[GLLB-SC] Zn4AlGaO7 (#194): calculated energy gap = 3.1 eV
[OFR2] Cr2TiW2N5 (P3m1), +2% biaxial strain in the (0001) plane: calculated energy gap = 0.0 eV
[HSE06] PtAlIn (#129), +2.25% uniaxial strain along [100]: calculated energy gap = 0.0 eV
[HSE06] FrRb2TaTe4 (#121), I222 order: calculated energy gap = 2.1 eV
[sX-LDA] Zr2VSSe5 (P3m1): calculated energy gap = 0.0 eV
[HISS] NbAs (#109), +1.12% shear strain between [001] and [110]: calculated energy gap = 0.0 eV; vs experiment: unstrained NbAs (I41md): band gap 0 eV (metallic, no gap)
[HSE06] HfCd (P4/nmm): calculated energy gap = 0.0 eV
[r2SCAN] Sc2Al3SiGe (#2), +1.5% biaxial strain in the (001) plane: calculated energy gap = 0.0 eV
[r2SCAN+D3(BJ)] Zr3V2Se10 (C2/m): calculated energy gap = 0.0 eV
[optB88-vdW] CuAgSb2Se4 (#31), on the lattice of CuAgSb2S4: calculated energy gap = 0.5 eV
[r2SCAN] Au3Cu3P2S8 (#1), on the lattice of Ag3Cu3P2S8: calculated energy gap = 1.5 eV
[PBEsol] N-Nb2O5 (#12), +3% biaxial strain in the (100) plane, other dimensions held: calculated energy gap = 1.6 eV; vs experiment: Nb2O5 (phase not stated): band gap 3.4 eV (n-type)